Computed values

Q: What does AK13 give for a neutral vacant Ge site (Va_Ge) in Cu2GeS2Se2Zn (space group Fmm2) (supercell of 32 atoms)?
A: The theoretical maximum gap around the Fermi energy is 0.662 eV and the theoretical electronic gap between occupied and empty levels is 0.000 eV.
Measurements on Cu2GeS2Se2Zn (alloy, I-4) find a band gap of 1.69 eV (film, external quantum efficiency edge).